First-principles data

| formula | symmetry | case | functional | remark | calculated smallest valence-to-conduction band gap at the same k-point [eV] | experimental value |
|---|---|---|---|---|---|---|
| CsCl-type cesium bromide | Pm-3m, cubic | - | LDA | - | 4.776 | band gap = 7.3 eV |
| rhombohedral InScN2 | R-3m, rhombohedral | -3% uniaxial strain along [0001] | HSE03 | - | 3.615 | - |
| orthorhombic GaIn2P3 | Imm2, orthorhombic | - | r2SCAN | - | 1.280 | - |
| tetragonal Hf2ZrSr3O9 | P4/mmm, tetragonal | - | PBEsol0 | - | 6.096 | - |
| orthorhombic SnGeO2 | Cmc21, orthorhombic | at 4.5 GPa | PBEsol | - | 1.722 | - |
| Y3TlZnP4 | P-43m | +0.8% biaxial strain in the (001) plane | HSE06@PBE | - | 2.232 | - |
| hexagonal MoWSe2Te2 | P-6m2, hexagonal | -1.2% biaxial strain in the (0001) plane | PBEsol0 | - | 2.146 | - |
| tetragonal TiSi2C3 | I-4m2, tetragonal | +1% biaxial strain in the (001) plane | HSEsol | - | 1.652 | - |
| monoclinic Ga2PAs | Cm, monoclinic | - | r2SCAN | - | 1.258 | GaP0.5As0.5 (alloy, F-43m): smallest direct gap = 2.04 eV (polycrystal, 1e+17 carriers per cm³, 300 K, electroreflectance) |
| thortveitite-type indium disilicate | - | +2% biaxial strain in the (001) plane, other dimensions held | PBEsol | - | 2.509 | - |
| LiAgTaNbO6 | R3 | +2% uniaxial strain along [1-100] | HSE06@PBE | - | 4.079 | - |
| trigonal MgPb2S2Se | P-3m1, trigonal | - | HSE06@PBE | - | 1.226 | - |
| hexagonal WMoS4 | P-6m2, hexagonal | - | rev-vdW-DF2 | - | 1.513 | WMoS4 (alloy, P63/mmc): smallest direct gap = 1.85 eV (photoluminescence) |
| trigonal AlGaAsSb | P3m1, trigonal | - | rSCAN | - | 0.664 | - |
| orthorhombic Zn2MgO3 | Imm2, orthorhombic | - | HSE06@PBE | - | 3.377 | Zn2MgO3 (alloy, P63mc): band gap = 3.99 eV (film, optical transmission) |
| PbTiO3 | Amm2 | - | PBE0 | - | 4.197 | - |
| tetragonal ZrHfSiGeO8 | I-4, tetragonal | +2.25% shear strain between [110] and [001] | PBE | - | 4.188 | - |
| thallium gallium disulfide | - | 2D sheet, +2% biaxial strain in its plane | r2SCAN | - | 1.450 | - |
| Cs2BaSnI6 | P4/m | on the lattice of Cs2PbSnI6 | HSE06@PBE | - | 2.059 | - |
| rhombohedral Mg2PCl | R3m, rhombohedral | -2.4% biaxial strain in the (0001) plane | PBEsol | doubtful: the gap is so narrow that the bands may be crossed or inverted | 0.113 | - |
| orthorhombic ZnMgF4 | Cmmm, orthorhombic | +1.6% uniaxial strain along [010] | HSE06@PBE | - | 7.735 | - |
| cubic diamond (carbon) | - | at 9 GPa | GFN1-xTB (tight binding) | - | 6.102 | C (diamond, Fd-3m) at ambient pressure: smallest direct gap = 7.3 eV |
| beta-NaFeO2-type magnesium silicon nitride | - | - | HSE06@PBE | - | 5.947 | MgSiN2 (Pna21): smallest direct gap = 6.35 eV (film, optical transmittance) |
| monoclinic TiZrHfSiO8 | P2, monoclinic | -1% biaxial strain in the (100) plane | PBEsol | - | 2.672 | - |